First-principles data

CuPt-ordered In2PAs, ε_biax = +3% in the (10-10) plane, all other strains zero
functional: GFN1-xTB (tight binding)
energy relative to the unstrained cell: 19.20 meV/atom
mean in-plane stress, positive in tension: 3.518 GPa

cubic PtP2 [Pa-3], at the lattice parameters of PtAs2
functional: DFT (r2SCAN)
shear modulus (Hill average): 93.36 GPa
Young's modulus (Hill average): 203.7 GPa
elastic constant C11: 240.1 GPa
elastic constant C12: 4.42 GPa
elastic constant C44: 79.86 GPa

orthorhombic MoCoNi2 [Pmmm]
functional: SevenNet-0 (machine-learned potential)
remark: not the ground state
volume: 12 Å³/atom

cubic Ti3Ru5 [Im-3m]
functional: DFT-PBEsol
density: 9.611 g/cm³
mean distance to the nearest neighbour: 2.631 Å
lattice constant a: 6.075 Å
mean distance from the Ru site to its 8 nearest neighbours: 2.631 Å

Sb [Fm-3m]
functional: SevenNet-0 (machine-learned potential)
volume: 28 Å³/atom
lab value: volume = 24.49 Å³/atom (diffraction)

orthorhombic Sr3CaSe4 [Cmmm]
functional: PET-OMAD-S+D3(BJ) (machine-learned potential)
energy of formation: -2.1 eV/atom

CoPdGe2 [P21]
functional: vdW-DF-cx
density of states within about 0.2 eV of the Fermi level: 0.507 states/eV per atom

Sr4MoFe3O12 [P4/mmm], +3% uniaxial strain along [100], other dimensions held
functional: DFT-PBEsol
mean distance to the nearest neighbour: 2.073 Å
shortest distance from Mo to its first shell of neighbours: 1.915 Å
longest distance from Mo to its first shell of neighbours: 1.917 Å

tetragonal FeTl2V2O8 [P4bm]
functional: PBE+U
volume: 18 Å³/atom

tetragonal Sr2BiNbO6 [P4/mmm]
functional: DFT-PBE
hole mass (harmonic mean over directions): 0.205 m_e

PdPtGe [Pm]
functional: rSCAN
calculated band gap: 0.0 eV

hexagonal SnO2 [P63mc], ε_biax = +4.5% in the (0001) plane, all other strains zero
functional: GW (G0W0@PBE)
calculated band gap: 1.7 eV
lab value: unstrained SnO2 (rutile, P42/mnm): band gap = 3.7 eV

Pb2SnZr3O9 [P-3m1], on the lattice of Pb2SnTi3O9
functional: DFT-PBE
mean electron mass: 0.24 m_e

trigonal MoRu2Ir2Al4 [P3m1]
functional: DFT (r2SCAN)
volume: 17 Å³/atom

cubic La2FeMnO6 [Fm-3m]
functional: PET-OMat-S (machine-learned potential)
volume: 12 Å³/atom

cubic CuZr [Pm-3m]
functional: revPBE
remark: doubtful
net moment: 0.2 μB/atom

trigonal In3GaSe2S2 [P3m1], (0001)-plane biaxial strain: +4.5%
functional: DFT (LDA)
remark: doubtful: it includes the strain energy of another functional's geometry
energy relative to the unstrained cell: 43.59 meV/atom

tetragonal Sr2TiSi2O8 [P4bm]
functional: SevenNet-l3i5 (machine-learned potential)
volume: 14 Å³/atom
lab value: volume = 13.38 Å³/atom (293 K, diffraction)

tetragonal LaPdRuSn2 [I-4m2], uniaxial strain ε = -0.8% along [001]
functional: DFT-PBE
volume: 23 Å³/atom

YScAlN3 [P2/c]
functional: hybrid DFT (HSE06)
calculated smallest direct gap: 1.423 eV

trigonal MgZnSe2 [P3m1], (0001)-plane biaxial strain: +1.6%
functional: DFT-PBEsol
lattice constant a: 4.146 Å
lattice constant c: 6.623 Å
density: 4.170 g/cm³
mean distance to the nearest neighbour: 2.485 Å
shortest distance from Mg to its first shell of neighbours: 2.542 Å
longest distance from Mg to its first shell of neighbours: 2.585 Å

cubic BaZrO3, (111)-plane biaxial strain: +1%
functional: PET-MAD-S 1.6 (machine-learned potential)
energy relative to the unstrained cell: 2.708 meV/atom
mean in-plane stress, positive in tension: 2.890 GPa

Ba2S3 [I41md], +1.5% uniaxial strain along [001]
functional: vdW-DF-cx
calculated smallest direct gap: 1.305 eV

Ni2Si [Pnma], -1.5% biaxial strain in the (001) plane
functional: DFT-PBEsol
longest distance from Si to its first shell of neighbours: 2.604 Å
strain normal to the (001) plane: 1.470 %